{"compound": "MgWO₄", "space_group": "F4̄3m", "method": "DFT-PBE", "magnetic moment [μ_B/atom]": 0.00}
{"compound": "hexagonal MoTe₂", "method": "HSE06 with spin-orbit coupling", "ΔEg (smallest vertical gap minus band gap, HSE06 with SOC) [eV]": 0.12, "SOC-induced band gap narrowing (HSE06) [eV]": 0.04}
{"compound": "NaBa₃NbO₆", "space_group": "R3̄c", "method": "r²SCANh", "formation enthalpy [eV atom⁻¹]": -2.92}
{"compound": "CsBeAuS₂", "space_group": "Cccm", "method": "HSEsol", "theoretical band gap [eV]": 1.76}
{"compound": "Li₂CdGeSe₄", "space_group": "I4̄", "method": "DD-r²SCANH with spin-orbit coupling", "DD-r²SCANH Eg(min. direct) − Eg(fundamental) [eV]": 0.01}
{"compound": "SnWO₄", "space_group": "I4₁/amd", "method": "DFT-r2SCAN", "average volume per atom [A^3/atom]": 16.6, "expt.": "SnWO4 (Pnna): volume = 13.65 Å³/atom (diffraction)"}
{"compound": "TmCuAl", "space_group": "Cmcm", "method": "DFT-r2SCAN", "remark": "4f moments left out", "magnetic moment [μ_B/atom]": 0.00, "expt.": "TmCuAl (Fe2P type, P-62m): saturation moment per atom = 1.57 μB (printed per rare-earth atom)"}
{"compound": "CsCdBr₃", "space_group": "P6₃/mmc", "method": "an optimally tuned hybrid (PBE-based, with a spin-orbit correction)", "theoretical lowest direct band gap minus fundamental band gap from the optimally tuned hybrid [eV]": 0.00}
{"compound": "Cu₃MnO₅", "space_group": "P2/m", "system": "transition: Curie", "method": "PBE force theorem", "θCW (magnetic force theorem) [K]": -435}
{"compound": "AgAlTe2", "space_group": "P41212", "method": "r²SCAN+rVV10", "density [g/cm3]": 5.11, "ΔE vs. competing phases [meV per atom]": 69, "crystal binding energy relative to isolated atoms [eV atom⁻¹]": 3.31}
{"compound": "NaPbTiOsO6", "space_group": "Cm", "method": "DFT-r2SCAN", "formation enthalpy [eV atom⁻¹]": -1.97}
{"compound": "CuMnInTe3", "space_group": "Cm", "method": "DFT-r2SCAN", "formation enthalpy [eV atom⁻¹]": -0.42}